Computed values

Task: estimate the r²SCANh result for Mg2Si (space group Fm-3m).
Answer: calculated band gap 0.78 eV
When it is measured, the band gap is 0.77 eV (extrapolated to 0 K).

Task: estimate the HSE06 result for tetragonal KN₃ (space group I4/mcm, #140) (on the r2SCAN structure) (remark: on the structure from r²SCAN, of the electrons alone, at long wavelengths).
Answer: refractive index 1.57 and birefringence 0.227
In the lab, it shows a size of the birefringence of 0.14 (at 589 nm, approximate value).

Task: estimate the optB88-vdW result for europium zinc phosphide (EuZn₂P₂) (space group P3̄m1, #164).
Answer: volume 19.8 Å³/atom

Task: estimate the rVV10 result for FeSO4 (space group Pnma).
Answer: lattice constant a 8.802 Å, lattice constant b 6.802 Å and lattice constant c 4.829 Å
When it is measured, a = 8.704, b = 6.801, c = 4.787 Å (293 K, diffraction, on the paper's own axes).

Task: estimate the r²SCAN+U result for inverse spinel Fe₂MgO₄ (space group Imma, #74) (remark: the highest polar mode's).
Answer: TO phonon at Γ 683 cm⁻¹

Q: What does optB88-vdW give for NaO₆Si₂V (space group C2/c, #15)?
A: The spin moment of V is 1.45 μB.

Task: estimate the r2SCAN result for intermetallic Pt₂Al₃ (space group P3̄m1, #164).
Answer: volume 16.0 Å³/atom

Task: estimate the CAM-B3LYP result for potassium tin sulfide (K₂Sn₂S₅) (space group C2/c, #15) (on the r2SCAN+rVV10 structure).
Answer: calculated least direct gap 5.09 eV

Task: estimate the vdW-DF3-opt2 result for AsBrHg₃S₄ (space group P6₃mc, #186).
Answer: energy of formation -0.22 eV/atom

Task: estimate the PBE result for EuGeS₄Zn (space group Fddd, #70).
Answer: spin moment of Eu 6.72 μB

Q: What does BEEF-vdW give for cubic double perovskite Ba₂MgO₆W?
A: The calculated band gap is 2.93 eV.

Q: What does PBE+D3 give for Ba2SmInTe5 (space group Cmc21)?
A: The lattice constant a is 4.549 Å, the lattice constant b is 20.102 Å and the lattice constant c is 14.026 Å.
Experiment gives Ba2SmInTe5 (Cmc21) a = 4.535, b = 20.151, c = 14.086 Å (153 K, diffraction, on the paper's own axes).

Task: estimate the AM05 result for cesium zinc tin selenide (Cs₂ZnSn₃Se₈) (space group P2₁2₁2₁, #19) (remark: it relaxed far from the starting structure).
Answer: lattice constant a 7.829 Å, lattice constant b 13.735 Å and lattice constant c 18.664 Å
Measurements on it find a = 7.815, b = 12.653, c = 18.375 Å (293 K, diffraction, on the paper's own axes).

Q: What does r²SCAN+D4 give for chlorargyrite (AgCl)?
A: The static permittivity is 10.3.
When it is measured, the static permittivity is 11.15 (298 K).

Q: What does MS2 give for fluorite-type Cl₂Sr (space group Fm3̄m, #225)?
A: The calculated band gap is 5.92 eV.
Experiment gives Cl2Sr (Fm-3m) a band gap of 7.5 eV.

Task: estimate the rev-vdW-DF2 result for zinc-blende ZnSe (space group F-43m) (remark: without LO-TO splitting).
Answer: top optical phonon 201 cm-1
Experimentally, ZnSe (F-43m) has a highest zone-centre phonon of 205 cm⁻¹ (zinc blende, powder, 300 K, Raman scattering).

Q: What does PBE give for manganese bromide (MnBr₂) (space group P3̄m1, #164)?
A: The volume is 31.4 Å³/atom.

Q: What does LAK give for lutetium cobalt boride (LuCo₃B₂) (space group P6/mmm, #191)?
A: The energy of formation is -0.23 eV/atom.

Q: What does revPBE+D3 give for B2 PdAl (space group Pm-3m)?
A: The lattice constant a is 3.017 Å.
Measurements on it find a = 3.036 Å (CsCl type, high-temperature phase).

Task: estimate the vdW-DF3-opt2 result for calcite-type BFeO₃.
Answer: lattice constant a 4.632 Å and lattice constant c 14.407 Å
In the lab, BFeO3 (R-3c) shows a = 4.626, c = 14.496 Å (calcite structure).

Task: estimate the LAK result for GdPt2 (space group Fd-3m).
Answer: net moment 2.41 μB/atom
When it is measured, the net moment is 2.33 μB/atom (roughly, by magnetic measurements).

Q: What does AM05 give for chalcopyrite CuInS₂ (remark: without LO-TO splitting)?
A: The top optical phonon is 316 cm-1.
In experiments on CuInS2 (I-42d), the highest zone-centre phonon is 328 cm⁻¹ (infrared spectroscopy).

Q: What does OFR2 give for pyrite-type MnTe₂?
A: The energy of formation is -0.21 eV/atom.
Experiment gives it a formation enthalpy of -30 kcal/mol (298 K).

Task: estimate the r²SCAN0 result for molybdenum sulfide (Mo₂S₃) (space group P2₁/m, #11).
Answer: lattice constant a 6.076 Å, lattice constant b 3.226 Å, lattice constant c 8.625 Å and cell angle β 102.24 degrees

Q: What does HSEsol give for magnesite (CMgO₃)?
A: The bulk modulus is 120 GPa.
As measured, CMgO3 (R-3c) has a bulk modulus of 114 GPa (Voigt-Reuss-Hill average of ultrasonic constants).

Task: estimate the rVV10 result for thallium mercury telluride (Tl₂Hg₃Te₄) (space group C2/c, #15).
Answer: volume 34.1 Å³/atom
Experiment gives it a volume of 31.42 Å³/atom (293 K, diffraction).

Task: estimate the SCAN result for InTe (space group Fm-3m).
Answer: energy of formation -0.33 eV/atom
When InTe (I4/mcm) is measured, the formation enthalpy is -17.2 kcal/mol (298 K).

Task: estimate the HSE06 result for gadolinium manganese oxide (GdMnO₃) (space group Pnma, #62).
Answer: lattice constant a 5.904 Å, lattice constant b 7.389 Å and lattice constant c 5.329 Å
Measurements on it find a = 5.866, b = 7.431, c = 5.318 Å (diffraction, on the paper's own axes).

Task: estimate the BLYP result for demicheleite-(Cl) (BiClS) (space group Pnma, #62) (remark: it relaxed far from the starting structure).
Answer: calculated band gap 1.82 eV
In the lab, it shows a band gap of 1.9 eV (powder).

Q: What does PBE+D3 give for A15 GaV₃ (space group Pm3̄n, #223)?
A: The lattice constant a is 4.716 Å.
In the lab, it shows a = 4.815 Å (Cr3Si type (A15)).

Q: What does vdW-DF2 give for Sm2Mn3Sb4S12 (space group C2/m)?
A: The volume is 24.5 Å³/atom.
Experiment gives Sm2Mn3Sb4S12 (C2/m) a volume of 22.05 Å³/atom (293 K, diffraction).

Task: estimate the LAK result for orthorhombic O₃TiY.
Answer: net moment 0.20 μB/atom
In experiments on it, the saturation moment per atom is 0.166 μB (single crystal).